Crystal; Space group; System; Functional; Electron-phonon resistivity at 300 K [μΩ·cm]; experimental value
tetragonal Ta2Cu2Si2AsP; P4mm; on the lattice of Zr2Cu2Si2AsP; DFT (PBEsol); 36.6; -
trigonal BaLaPd2As2; P-3m1; -; r2SCAN meta-GGA; 25.6; -
TaRh4Al5; P4/mmm; on the lattice of TaNi4Al5; r2SCAN meta-GGA; 9.4; -
hexagonal LaAlGe; P6/mmm; -; DFT (PBEsol); 54.0; LaAlGe (body-centred tetragonal, LaPtSi type, I41md): resistivity = 68 μΩ cm (single crystal, 300 K)
Sc4As3Se; Pm-3m; -; DFT (PBEsol); 17.6; -
tetragonal YPd6Zn; P4/mmm; -; r2SCAN meta-GGA; 26.9; -
tetragonal Ta3VMo2; P4/mmm; -; r2SCAN meta-GGA; 14.3; -
tetragonal ScYInGa; P4mm; -; r2SCAN meta-GGA; 37.7; -
tetragonal VW2; I4/mmm; -; r2SCAN meta-GGA; 4.7; -
hexagonal CaCu2Al; P6_3/mmc; on the lattice of BaCu2Al; DFT (PBEsol); 13.9; -
orthorhombic YCuAg; Cmcm; -; r2SCAN meta-GGA; 20.4; -
Mg3PdAl3Ge2; P-62m; -; r2SCAN meta-GGA; 13.0; -
rhombohedral LaPd2Cd; R-3m; -; DFT (PBEsol); 22.2; -
trigonal Y3GeS2; P-3m1; -; DFT (PBEsol); 38.6; -
monoclinic Ti2TaMo3; P2/m; -; r2SCAN meta-GGA; 24.5; -
Sc3IrGa2AlGe2; Amm2; -; r2SCAN meta-GGA; 40.2; -
cubic RuCu7; Fm-3m; -; r2SCAN meta-GGA; 16.3; -
SrGa3Si; I4mm; on the lattice of SrAl3Si; DFT (PBEsol); 22.9; -
tetragonal Ti4CN2; I-4m2; -; r2SCAN meta-GGA; 47.1; -
NbPt; Pmma; -; DFT (PBEsol); 14.9; -
hexagonal Mg2Al; P6_3/mmc; -; DFT (PBEsol); 6.7; -
cubic Y6Al2C; Fm-3m; on the lattice of Y6Al2O; r2SCAN meta-GGA; 71.8; -
MgLaSn; I4/mmm; -; DFT (PBEsol); 63.0; -
orthorhombic ScZr3N4; Cmmm; -; r2SCAN meta-GGA; 16.8; -